monoclinic H2HgF4 (C2/m), at 6 gigapascals
functional: HSE06+D3
remark: doubtful: two programs disagree under rVV10
unit-cell parameter b: 4.101 angstrom
lattice parameter c: 3.704 angstrom
mean nearest-neighbor separation: 1.269 angstrom
minimum first-shell coordination distance d_min of Hg: 2.236 angstrom
maximum distance from Hg to its first-shell neighbors: 2.236 angstrom
ΔV/V_0: -15.01 %

RbAsCl2F2 (C2)
functional: DFT-PBEsol
unit-cell parameter b: 5.267 angstrom
lattice parameter c: 8.298 angstrom
theoretical density: 2.585 g/cm3
mean nearest-neighbor separation: 2.241 angstrom
mean nearest-neighbour distance of Cl: 2.467 angstrom

orthorhombic GeCl2 (P2_12_12_1)
functional: rVV10
unit-cell parameter b: 6.625 angstrom
lattice parameter c: 8.217 angstrom
theoretical density: 2.941 g/cm3

MoCuO4-III (P-1), under biaxial strain of -3% in the (010) plane
functional: DFT-r2SCAN
remark: not the ground state
unit-cell parameter b: 4.990 angstrom
lattice parameter c: 5.699 angstrom
theoretical density: 5.753 g/cm3
mean nearest-neighbor separation: 1.821 angstrom
minimum first-shell coordination distance d_min of Mo: 1.753 angstrom
maximum distance from Mo to its first-shell neighbors: 2.317 angstrom
measured: MoCuO4 (P-1): a = 4.737, b = 4.872, c = 5.864 Å (crystal structure determination, on the paper's own axes)